Calculated properties

SevenNet-0 (machine-learned potential) gives Al1 Zn3 [No. 12] (+1% equibiaxial strain in (010)) (remark: without LO-TO splitting) a maximum zone-center phonon frequency (no LO-TO splitting) of 193 1/cm.
DFT (r2SCAN) predicts that In1 Sb1 (remark: without LO-TO splitting) has a maximum zone-center phonon frequency (no LO-TO splitting) of 174 1/cm. As measured, it has a highest zone-centre phonon of 179.5 cm⁻¹ (300 K, THz-TDS and far-FTIR reflectivity).
DFT-PBEsol predicts that Ba2 Cu1 Zn1 [No. 160] (under 4.5 GPa pressure) (remark: without LO-TO splitting) has a maximum zone-center phonon frequency (no LO-TO splitting) of 174 1/cm.
SevenNet-0+D3(BJ) (machine-learned potential) predicts that Cd1 Ge1 O6 Zn3 [No. 160] (remark: without LO-TO splitting) has a maximum zone-center phonon frequency (no LO-TO splitting) of 618 1/cm.